DFT results

2H-AlCuO2 | DFT-PBEsol | lowest zone-center optical phonon frequency (negative if imaginary): 74.51 cm-1
ScPb2TaO6 in Pmm2, -1% biaxial strain in the (001) plane | DFT-PBEsol | volume: 13.5 Å3/atom
ReMoS4, 2D sheet, under an in-plane biaxial strain of +3% | DFT (LDA) | mean NN distance: 2.369 angstrom | out-of-plane distance between the outermost atoms: 3.156 angstrom | smallest first-neighbour distance of molybdenum: 2.378 angstrom | longest Mo–neighbour distance in the first coordination sphere: 2.441 angstrom
Ca2OsLiO6 in No. 225, P = 3 GPa | DFT-PBE | density of states within about 0.2 eV of the Fermi energy: 0.416 states/eV per atom
AlCo in No. 8 | rev-vdW-DF2 | formation energy per atom: -0.39 eV/atom; vs observed: AlCo (ξ): formation enthalpy = -110 kJ/mol
YSi2TaO8 in I-4m2, +1.5% shear strain between [001] and [110] | HSE06@PBE | computed lowest direct band-gap energy E_dir: 5.708 eV
AlMo3C2 MAX phase, -1.2% equibiaxial strain in (0001) | DFT-r2SCAN | density of states within about 0.4 eV of the Fermi energy: 0.727 states/eV per atom | strain energy Es: 4.215 meV atom⁻¹ | ⟨σ∥⟩ (tension positive): -4.300 GPa
LuTaO4 in P-4m2, at 6 GPa | DFT-PBE | relative change in volume ΔV/V0: -3.160 %
3R-MoSe2, +0.75% equibiaxial strain in (0001) | DFT (LDA) | hole effective mass (harmonic mean over directions): 0.844 mₑ | strain energy Es: 1.445 meV atom⁻¹ | ⟨σ∥⟩ (tension positive): 1.680 GPa; vs observed: MoSe2 (phase not stated): hole mass = 0.75 m_e (monolayer, spin-resolved, heavier of two spin-split valence bands)
TaNb3As2Bi2 in No. 25 | SevenNet-l3i5 (machine-learned potential) (remark: doubtful: it relaxed to a cell whose proportions differ from the given one's by over 8%) | volume: 20.6 Å3/atom
CrSr3N3 in No. 176, P = 10 GPa | PET-OMat-S (machine-learned potential) | volume: 17.4 Å3/atom
ZnCdMg2O4 in No. 156, P = 3 GPa | DFT (LDA) | relative change in volume ΔV/V0: -2.174 %
TaP in No. 109 | DFT (LDA) (remark: without LO-TO splitting) | highest Γ-point phonon frequency: 415 cm-1; vs observed: highest zone-centre phonon = 411 cm⁻¹ (single crystal, Raman at room temperature)
Sn2RbPCl6 in No. 123 | DFT-PBEsol | formation energy per atom: -0.61 eV/atom
Ni3Co3P2As4 in No. 8, -0.8% equibiaxial strain in (010) | DFT-PBEsol | longest As–neighbour distance in the first coordination sphere: 2.467 angstrom | strain perpendicular to the (010) plane: 0.857 %
SbGa4PAs4 in No. 8 | PBEsol+D3 | computed electronic band gap: 0.18 eV
Ti2ZrPb3O9 in No. 99, (001)-plane biaxial strain: +2.25%, cell clamped out of plane | PBE+U | electron band mass: 0.65 mₑ
In4Ir4Eu3 in No. 217 | PBE+U | formation energy per atom: -0.34 eV/atom
Zr2OsCu in P4/mmm, +1.6% uniaxial strain along [110], other dimensions held | DFT-PBE | mean NN distance: 2.838 angstrom | smallest first-neighbour distance of copper: 2.848 angstrom | longest Cu–neighbour distance in the first coordination sphere: 2.878 angstrom
SrCaVO4 in I4mm | DFT (LDA) | formation energy per atom: -3.18 eV/atom
ordered Ga0.75Al0.25N in No. 156 | DFT-PBEsol | volume: 11.1 Å3/atom
FeNaO2 in No. 12 | AM05 | volume: 10.5 Å3/atom; vs observed: FeNaO2 (Pna21): volume = 13.60 Å³/atom (diffraction)
Pb6S3SeTe2 in C2/m, -0.8% uniaxial strain along [100] | DFT-PBE | unit cell dimension a: 14.49 angstrom | unit cell dimension b: 4.416 angstrom | c-axis length: 12.46 angstrom | mass per unit volume: 7.688 g/cm^3 | mean NN distance: 3.049 angstrom | smallest first-neighbour distance of tellurium: 3.218 angstrom
TiZrBa2O6 in No. 99, uniaxial strain ε = +2% along [100] | PET-MAD-S 1.6 (machine-learned potential) (remark: without LO-TO splitting) | highest Γ-point phonon frequency: 721 cm-1